[r2SCAN meta-GGA] Tm2Mo2C3 (C2/m, No. 12): mean atomic volume = 14.3 A^3/atom
[HSE06 hybrid DFT] Sr4Ta2O9 (P-3c1, No. 165): mean atomic volume = 15.3 A^3/atom
[r2SCAN meta-GGA] InTi4N3 (P63/mmc): mean atomic volume = 11.8 A^3/atom
[r2SCAN meta-GGA] Ruddlesden–Popper NaPrTiO4: mean atomic volume = 13.0 A^3/atom
[r2SCAN meta-GGA] Mg8B56O (Pmm2), no spin: mean atomic volume = 7.9 A^3/atom
[r2SCAN meta-GGA] Na3Cu2H6 (I4/mmm, No. 139): mean atomic volume = 10.2 A^3/atom
[r2SCAN+rVV10] KErTe2 (R-3m, No. 166): mean atomic volume = 34.2 A^3/atom; vs experimental value: volume = 34.06 Å³/atom (diffraction)
[r2SCAN meta-GGA] Ni2SbTe (P-6m2, No. 187): mean atomic volume = 17.7 A^3/atom